{"compound": "Co4NiSi10", "space_group": "I4/mmm, No. 139", "system": "biaxially strained by -3% in the (110) plane", "method": "PBEsol", "remark": "doubtful: the differences between the cells may be largely numerical noise or rounding", "density of states within about 0.4 eV of the Fermi energy [states/eV per atom]": 0.275}
{"compound": "trigonal Te", "space_group": "P3121", "system": "+1.5% biaxial strain in the (0001) plane, other dimensions held", "measured": "unstrained Te (hexagonal (trigonal) tellurium, P3121): highest zone-centre phonon = 141.1 cm⁻¹ (Raman)", "method": "PBE+D3(BJ)", "remark": "without LO-TO splitting", "highest Γ-point phonon frequency [cm^-1]": 127}
{"compound": "phenacite-type germanium(IV) nitride", "system": "uniaxial [0001] strain of +0.8%", "method": "PBE", "volume per atom [A^3/atom]": 13}
{"compound": "AgCl2Li", "space_group": "P4/mmm, No. 123", "method": "PBE", "Debye temperature from elastic constants [K]": 208.7}